Simulation summary

* InGaSe2 [P63mc], sheet, 2 layers: PBE+D3(BJ) (remark: doubtful) electron affinity (EA) 4.3 eV
* hexagonal La2O2S [P-3m1], (11-20) surface, 10.2 Å film: optB86b-vdW E$_{vac}$ − E$_{VBM}$ 4.3 eV
* tantalum vanadium phosphide (TaVP$_{2}$) [Imm2]: vdW-DF (remark: doubtful: it includes the strain energy of another functional's geometry) formation energy per atom -0.8 eV/atom
* TiHfZrGeO$_{8}$ [Pm]: r²SCAN formation energy per atom -3.1 eV/atom
* molybdenum boride (Mo$_{3}$B$_{2}$) [P4/mbm], (100) surface, 12.0 Å thick: GGA-PBE E$_{vac}$ − E$_{F}$ 4.4 eV
* ordered TaAs$_{0.5}$P$_{0.5}$ [Imm2], (100) surface, 10.1 Å thick: GGA-PBEsol E$_{vac}$ − E$_{F}$ 4.7 eV
* lithium silver chloride (Li$_{4}$AgCl$_{5}$) [I4/mmm], (100) surface, 5.6 Å thick: HSE06 E$_{vac}$ − E$_{VBM}$ 5.7 eV
* magnesium zinc oxide (Mg$_{2}$ZnO$_{3}$) [C2/m], V$_{\mathrm{Mg}}$ (q = 0) defect (site 1 of 3), 36-atom supercell, referenced to the pure elements: MACE-MPA-0 (machine-learned potential) formation enthalpy 5.6 eV
* ThCd3 [P63/mmc]: GGA-PBEsol elastic modulus C$_{33}$ 128.8 GPa, elastic modulus C$_{44}$ 28.43 GPa, VRH Poisson's ratio 0.384, longitudinal sound speed in the polycrystalline material 3.252 km/s, transverse elastic wave velocity in the polycrystal 1.410 km/s, Debye temperature (elastic) 164.5 K
* C15 Laves phase Pd$_{2}$Ba, V$_{\mathrm{Pd}}$ (q = 0) defect, 24-atom supercell, Pd-rich conditions: GGA-PBEsol formation enthalpy 1.6 eV
* ordered CdS$_{0.25}$Se$_{0.75}$ [P3m1], Bi$_{\mathrm{Se}}$ defect (site 2 of 3), 1 of 12 replaced: mBJ (remark: doubtful: the moment doesn't fit the electron count, so bands are partly filled on this k-mesh) total spin moment per cell 0.778 Bohr magnetons, maximum local spin moment 0.388 Bohr magnetons
* CdZnC4N4S4 [I-4], neutral N-on-S antisite, 28-atom cell: WC total spin moment per cell 1 Bohr magnetons, maximum local spin moment 0.193 Bohr magnetons
* manganese cobalt germanide (MnCoGe) [P6$_{3}$/mmc], (11$\bar{2}$0) surface, 4.0 Å thick: LDA E$_{vac}$ − E$_{F}$ 4.5 eV
* L11 CuPt, V$_{\mathrm{Cu}}$ (q = 0) defect, 32 atoms per supercell: GGA-PBE electronic DOS in a window of about ±0.4 eV centered on the Fermi energy 0.537 states/eV per atom
* AgPS$_{3}$ [C2/m]: PET-MAD-S 1.6 (machine-learned potential) V/N 22 Å^3/atom [measured: volume = 21.13 Å³/atom (diffraction)]
* gallium niobium oxide (GaNbO$_{4}$) [C2/m], (100) surface, 11.9 Å thick: r²SCAN calculated electronic band gap 3.7 eV
* cesium thallium magnesium chloride (CsTlMg$_{2}$Cl$_{6}$) [P$\bar{6}$m2]: PET-OMAD-S (machine-learned potential) formation energy per atom -1.8 eV/atom
* lanthanum yttrium lutetium oxide (LaY$_{2}$LuO$_{6}$) [P3m1]: r²SCAN calculated largest gap near E$_{F}$ 4.386 eV, calculated energy of the lowest unoccupied state relative to the highest occupied state 4.386 eV
* lead titanium ruthenium oxide (Pb$_{2}$TiRuO$_{6}$) [I4/m], F$_{\mathrm{O}}$ defect (site 1 of 2), 8.33% F doping: r²SCAN (remark: doubtful) electronic DOS in a window of about ±0.4 eV centered on the Fermi energy 0.175 states/eV per atom, degree of spin polarisation around E$_{F}$ -87.63 %, total spin moment per cell 3 Bohr magnetons, maximum local spin moment 0.940 Bohr magnetons
* GeSb$_{2}$Te$_{4}$ [R3m], two-dimensional crystal, 2-layer: rev-vdW-DF2 (remark: doubtful) E$_{vac}$ − E$_{F}$ 4.4 eV
* CdZnAl2Ga2O8 [Imm2]: LDA electron effective mass m* 0.27 m₀
* Al$_{2}$NP [R$\bar{3}$m], C$_{\mathrm{N}}$ defect, 25% C doping: PBE+D3 electronic DOS in a window of about ±0.4 eV centered on the Fermi energy 0.194 states/eV per atom
* rhombohedral Sn$_{2}$K$_{2}$O$_{3}$, Sb$_{\mathrm{Sn}}$ defect, 1 of 8 replaced: GGA-PBE (remark: doubtful) calculated largest gap near E$_{F}$ 1.030 eV
* Zr$_{2}$CS MAX phase, H$_{\mathrm{i}}$ (q = 0) defect, 32-atom supercell, referenced to the pure elements: LDA (remark: doubtful: it includes the strain energy of another functional's geometry) formation enthalpy 0.7 eV